First-principles data

r2SCAN predicts that lutetium gallium aluminum nitride (Lu3GaAlN5) in I4mm has a lowest Γ-point phonon frequency excluding acoustic modes (imaginary reported as negative) of -245.5 cm⁻¹.
PBEsol predicts that hafnium vanadium nitride (Hf3VN4) in Pmmm has a K_0 of 267 GPa.
r²SCAN+D3(BJ) gives V2S5 in C2/c a computed bandgap of 0.31 eV.
r2SCAN gives Sc4TiVCo6 in C2/m (remark: doubtful) a d_avg (Co site to first-shell neighbours) of 2.817 Å.
PET-MAD-S 1.6 (machine-learned potential) gives tin lead silicide (Sn2PbSi) in C2 (remark: without LO-TO splitting) a maximum zone-center phonon frequency (no LO-TO splitting) of 412 cm⁻¹.
HISS predicts that the Ir-Zn-Zr compound Ir2ZnZr in I4/mmm has an average DOS within approximately ±0.4 eV of the Fermi level of 0.079 states/eV per atom.
HSE12s predicts that magnesium beryllium zinc telluride (MgBeZnTe3) in Imm2 has a computed bandgap of 2.86 eV.
r2SCAN gives SrSiF6 in R-3 an E_form of -3.78 eV atom⁻¹.
TASK predicts that indium bismuth sulfide (InBiS3) in Cmc2_1 has a computed minimum direct energy gap of 2.618 eV. As measured, InBiS3 (Pnma) has a band gap of 1.3 eV (film, 500 nm, optical absorption).
PBEsol gives InAl7As5Bi3 in R3m (on the lattice of InAl7As5Sb3) (remark: without LO-TO splitting) a maximum zone-center phonon frequency (no LO-TO splitting) of 366 cm⁻¹.
LDA gives Cd2Hg4SOTe4 in C2 (remark: doubtful: it includes the strain energy of another functional's geometry) an E_form of -0.26 eV atom⁻¹.
rigid-ion Morse (force field) predicts that ZrGeO4 in I4_1/amd (-0.5% biaxial strain in the (001) plane) has an E(ε) − E(0) of 0.941 meV/atom and a mean in-plane normal stress in the tension-positive convention of -2.565 GPa.
LDA gives the Ba-Pt-In compound BaPtIn3 in I4mm a volume of 25.3 A^3/atom.
AM05 predicts that InB3N4 in Cm (-1% biaxial strain in the (001) plane) has a computed minimum direct energy gap of 0.448 eV.
PBEsol predicts that barium lithium germanide (Ba2Li3Ge) in R-3m (on the lattice of Ba2Mg3Ge) has a mean distance to the closest neighbouring atom of 3.255 Å and an average nearest-neighbor distance at the 6-coordinate Li site of 3.104 Å.
r2SCAN gives AlSiP in P3m1 (-3% uniaxial strain along [0001]) an E(ε) − E(0) of 10.25 meV/atom and a σ (uniaxial, tension positive) of -5.303 GPa.